Computed values

DFT-LDA predicts that PbSb2O6-type CaSb2O6 [P-31m] (+2.4% biaxial strain in the (10-10) plane) has an electron effective mass of 0.38 m_e.
GGA-PBEsol predicts that hexagonal La2O2S [P-3m1] (+2.4% biaxial strain in the (10-10) plane) (remark: doubtful) has an electron effective mass of 0.99 m_e.
PBE+D3 gives In3GaSe2S2 [No. 156] an electron effective mass of 0.11 m_e.
PBE+D3(BJ) gives WMoS2Se2 [No. 6] (remark: doubtful) an electron effective mass of 0.57 m_e.
GGA-PBEsol predicts that ZrTiO4 [Pmn21] has an electron effective mass of 0.93 m_e.
GLLB-SC predicts that GaBN2 [No. 189] (at 2 GPa) has an electron effective mass of 0.46 m_e.
GGA-PBE predicts that Al2AsSb [No. 160] has an electron effective mass of 0.09 m_e.
GGA-PBEsol predicts that Sn2As2O7 [P21/c] has an electron effective mass of 1.17 m_e.
DFT-LDA predicts that KNaBr2 [P-3m1] has an electron effective mass of 0.33 m_e.
GGA-PBEsol gives Zn2Ga3AlO8 (zinc gallium aluminum oxide) [No. 166] (-0.75% biaxial strain in the (0001) plane) an electron effective mass of 0.26 m_e.
DFT-LDA gives HfGe3Si2N8 [No. 6] an electron effective mass of 0.36 m_e.
optB88-vdW gives SnSi4C5 [P3m1] (-3% uniaxial strain along [1-100], other dimensions held) an electron effective mass of 0.38 m_e.
GGA-PBEsol gives Au2ZnSiS4 [No. 121] (at 4 GPa) an electron effective mass of 0.10 m_e.
GGA-PBE predicts that Ga5ScN6 (gallium scandium nitride) [No. 156] has an electron effective mass of 0.19 m_e.
r²SCAN gives elpasolite Cs2NaYF6 [Fm-3m] an electron effective mass of 0.47 m_e.
r2SCAN+rVV10 gives B2O3 [No. 167] an electron effective mass of 0.68 m_e.
PW91 gives a sheet of WSSe (+1.6% biaxial strain in its plane) an electron effective mass of 0.32 m_e.
PBE+D3(BJ) predicts that In2TeSe [Cm] (-1.6% uniaxial strain along [100]) (remark: doubtful: the gap is so narrow that the bands may be inverted) has an electron effective mass of 0.06 m_e.
GGA-PBEsol gives wurtzite InP [P63mc] (-1% biaxial strain in the (11-20) plane) an electron effective mass of 0.06 m_e. Measurements on InP (P63mc) find an electron mass of 0.078 m_e (nanostructure, along c, magneto-photoluminescence up to 29 T).
r²SCAN gives BaPbSn2O6 (barium lead tin oxide) [No. 123] an electron effective mass of 0.25 m_e.
PBE+U gives Be3CaO4 (beryllium calcium oxide) [No. 38] an electron effective mass of 0.51 m_e.
r2SCAN+D3(BJ) gives Ga5AlP6 (gallium aluminum phosphide) [No. 156] an electron effective mass of 0.33 m_e.
GGA-PBEsol gives Pb2BiNbO6 (lead bismuth niobium oxide) [No. 25] (on the lattice of Ba2BiNbO6) an electron effective mass of 0.46 m_e.
PBE+D4 predicts that ZnSiO3 [No. 8] (+2% biaxial strain in the (001) plane, other dimensions held) has an electron effective mass of 0.30 m_e.